According to PET-OMat-S (machine-learned potential), hexagonal TiScN in P6̄m2, No. 187 has a frequency of the lowest Γ-point optical mode (negative values denote imaginary frequencies) of 69.58 cm-1.

According to DFT-PBEsol, monoclinic ZnSn₂PbS₄ in Cm, No. 8 (+1.5% equibiaxial strain in (100)) (remark: without LO-TO splitting) has a top zone-centre optical mode of 311 cm-1.

At the r2SCAN+D4 level, MgAl2O4 in Cmcm shows a mean atomic volume of 8 Å³ per atom. In experiments on MgAl2O4 (Fd-3m), the volume is 9.87 Å³/atom (diffraction).

According to HISS, monoclinic CuRh₂Ir₂ in Cm, No. 8 (at p = 10 GPa) has a mean atomic volume of 13 Å³ per atom.

According to DFT (LDA), Sc2SbBi in P63/mmc (+0.5% biaxial strain in the (0001) plane) has a mean atomic volume of 25 Å³ per atom.

At the EAM (force field) level, tetragonal AgCuZr in P4/nmm, No. 129 shows a frequency of the lowest Γ-point optical mode (negative values denote imaginary frequencies) of 73.98 cm-1.

According to r2SCAN+D3(BJ), B-type Sc₂O₃ in C2/m, No. 12 has a calculated energy band gap of 4.1 eV. In experiments on Sc2O3 (Ia-3), the band gap is 6.0 eV (approximate).

According to DFT-HSE06, monoclinic In₂Ag₂Se₃Te in C2, No. 5 has a mean atomic volume of 30 Å³ per atom.